Calculated properties

## W₂Si₂N₅ (space group P3m1, trigonal)
DFT (PBE) results
volume: 11.1 Å³/atom

## V3NiN (space group Cmcm)
DFT (PBE) results
volume: 11.3 Å³/atom

## Ag₂MnTeO₆ (space group P2₁/c, monoclinic)
DFT (PBE) results
volume: 11.6 Å³/atom

## Rb₂NaTlF₆ (space group Fm3̄m, cubic)
r2SCAN+rVV10 results
volume: 16.6 Å³/atom

## LaRh₃In₃ (space group I4/mmm, tetragonal)
r2SCAN meta-GGA results
volume: 20.5 Å³/atom

## PdPt₃S₄ (space group P4₂/m, tetragonal)
r2SCAN+rVV10 results
volume: 17.1 Å³/atom

## K₂NbO₃F (space group I4mm, tetragonal)
r2SCAN meta-GGA results
volume: 15.3 Å³/atom

## ThMnPN (space group P4/nmm, tetragonal)
r2SCAN+rVV10 results
volume: 17.8 Å³/atom

## KCrTe₂ (space group P3̄m1, trigonal)
DFT (PBE) results
volume: 29.9 Å³/atom

## KMn2Zn2As3 (space group Pmmm)
r2SCAN meta-GGA results
volume: 21.8 Å³/atom

## Tl₂TeCl₆ (space group P2₁/c, monoclinic)
DFT (PBE) results
volume: 33.9 Å³/atom
measured: Tl2TeCl6 (Fm-3m): volume 28.68 Å³/atom (diffraction)

## ArCuF (space group P4/nmm, tetragonal)
r2SCAN+D4 results
volume: 21.7 Å³/atom

## LiCaSb (space group Pnma)
r2SCAN+rVV10 results
volume: 24.2 Å³/atom

## Ag₂HgS₂ (space group P2₁/c, monoclinic)
r2SCAN meta-GGA results
volume: 23.9 Å³/atom
measured: volume 20.34 Å³/atom (diffraction)

## Li3PS4 (space group Cmc21)
r2SCAN+rVV10 results
volume: 19.6 Å³/atom

## CeB4 (space group P4/mbm)
r2SCAN meta-GGA results
volume: 10.5 Å³/atom
measured: volume 10.62 Å³/atom (diffraction)

## BiOsO₄ (space group C2/c, monoclinic)
HSE06 hybrid DFT results
volume: 12.8 Å³/atom

## LaIr₃Ge₂ (space group P6/mmm, hexagonal)
r2SCAN meta-GGA results
volume: 17.8 Å³/atom

## SbBS₃ (space group P2₁3, cubic)
r2SCAN meta-GGA results
volume: 29.9 Å³/atom

## La₂Os₂I (space group P6₃/mmc, hexagonal)
r2SCAN+rVV10 results
volume: 28.7 Å³/atom

## HfNS (space group P3̄m1, trigonal)
r2SCAN meta-GGA results
volume: 15.5 Å³/atom

## Cu₃BS₃ (space group P6₃, hexagonal)
HSE06 hybrid DFT results
volume: 16.3 Å³/atom

## BaBe(PO₄)F (space group Cc, monoclinic)
r2SCAN meta-GGA results
volume: 12.4 Å³/atom
measured: BaBe(PO4)F (P1): volume 12.49 Å³/atom (diffraction)

## double perovskite La₂MgTiO₆
DFT (PBE) results
volume: 12.5 Å³/atom
measured: volume 12.10 Å³/atom (diffraction)

## PNH₃Br₃ (space group P1̄, triclinic)
r2SCAN+D4 results
volume: 19.6 Å³/atom

## UTiSb (space group P4/nmm, tetragonal)
DFT (PBE) results
volume: 23.1 Å³/atom

## Yb6Ni3Al7O24 (space group C2/c)
r2SCAN+U results
volume: 10.7 Å³/atom

## CsSrBr3 (space group Pnma)
r2SCAN meta-GGA results
volume: 41.1 Å³/atom

## Ti₄SiSb₂ (space group I4/mcm, tetragonal)
DFT (PBE) results
volume: 18.6 Å³/atom

## ZrSb (space group P6₃/mmc, hexagonal), NM calculation
r2SCAN meta-GGA results
volume: 25.6 Å³/atom

## AgAuF₈ (space group C2, monoclinic)
DFT (PBE) results
volume: 16.4 Å³/atom

## CaGa₂Se₄ (space group I422, tetragonal)
r2SCAN+rVV10 results
volume: 24.8 Å³/atom
measured: CaGa2Se4 (Fddd): volume 25.00 Å³/atom (diffraction)